DFT results

PET-OMat-S (machine-learned potential) predicts that Ag1 In1 S2 (No. 156) has a volume of 25.5 Å³/atom. As measured, Ag1 In1 S2 (R-3m) has a volume of 19.76 Å³/atom (diffraction).
PBEsol predicts that Cd1 S1 (No. 186) (keeping the CdSe lattice) (remark: without LO-TO splitting) has a top optical phonon of 244 cm-1. Measurements on Cd1 S1 (F-43m) find a highest zone-centre phonon of 246 cm⁻¹ (film, 4.1 nm, 100 K, in situ resonant Raman).
rev-vdW-DF2 gives B2 N3 Sc1 (No. 12) a density of 3.374 g/cm³, a mean distance to the nearest neighbour of 1.579 Å, a lattice constant a of 12.01 Å, a lattice constant b of 2.605 Å, a lattice constant c of 7.728 Å and a β of the conventional cell of 117.9 °.
PET-OMAD-S (machine-learned potential) predicts that Ge4 Pd1 Pt3 (No. 6) (-1% uniaxial deformation along [010]) has a volume of 16.0 Å³/atom.
PET-OMat-S (machine-learned potential) gives ordered Sc0.5Al0.5N (No. 12) (-2% uniaxial deformation along [001]) an energy relative to the unstrained cell of 4.589 meV/atom and a uniaxial stress, positive in tension of -7.362 GPa.
PBEsol gives Br1 Cl2 Cs1 Pb1 (No. 123) a mean electron mass of 0.20 m_e.
r²SCAN predicts that Nb1 Si6 Ta2 (No. 21) (-3% (001) biaxial strain) has a lattice constant a of 4.642 Å, a lattice constant b of 8.041 Å, a lattice constant c of 6.643 Å, a density of 8.349 g/cm³, a mean distance to the nearest neighbour of 2.570 Å and a shortest distance from Ta to its first shell of neighbours of 2.600 Å.
r²SCAN gives ordered Cd0.5Zn0.5Se0.75Te0.25 (No. 8) (-3% (001) biaxial strain) a computed band gap of 0.71 eV.
PBEsol predicts that ZrVRe (Imma) has a density of states within about 0.2 eV of the Fermi level of 0.597 states/eV per atom.
PBE gives K1 Na1 Nb1 O6 Sb1 (No. 216) (+1.5% (110) biaxial strain) a density of 4.769 g/cm³, a mean distance to the nearest neighbour of 2.161 Å, a shortest distance from O to its first shell of neighbours of 1.994 Å, a longest distance from O to its first shell of neighbours of 2.036 Å and a strain normal to the (110) plane of -0.944 %.
PBE gives an isolated sheet of S1 Se1 Sn1 (biaxial strain ε∥ = -0.8%) a hole mass (harmonic mean over directions) of 0.362 m_e, an energy relative to the unstrained cell of 1.332 meV/atom and a mean in-plane stress, positive in tension of -0.650 N/m.
r²SCAN gives Ge3 Sc2 Se3 Te3 (No. 12) (P = 1.5 GPa) a mean electron mass of 0.56 m_e.
EAM (force field) predicts that B2 MgAu (Pm-3m) (+3% biaxial strain in the (111) plane, other dimensions held) (remark: without LO-TO splitting) has a top optical phonon of 248 cm-1.
PBEsol gives F2 Hf1 Mo1 N2 (No. 115) (keeping the HfZrN2F2 lattice) a largest spin moment on one atom of 1.619 μB.
HSE06 gives Fe1 Rb1 Te2 (No. 15) (keeping the KFeTe2 lattice) a net moment of 0.00 μB/atom.
PBE predicts that Li1 S3 Sb1 (No. 161) has a volume of 20.7 Å³/atom.